BaCd₂P₂ (No. 164), (0001) plane strained biaxially by +1.6%
functional: DFT-PBE
remark: without LO-TO splitting
highest zone-center phonon: 241 cm-1
lab value: unstrained BaCd2P2 (P-3m1): highest zone-centre phonon 262 cm⁻¹ (powder, Raman)

PbNi₃SnS₂ (No. 166), under biaxial strain of +2.4% in the (0001) plane, other dimensions fixed
functional: DFT-PBE
mean distance to the nearest neighbour: 2.377 Å
shortest distance from Sn to its first shell of neighbours: 2.829 Å
longest distance from Sn to its first shell of neighbours: 2.829 Å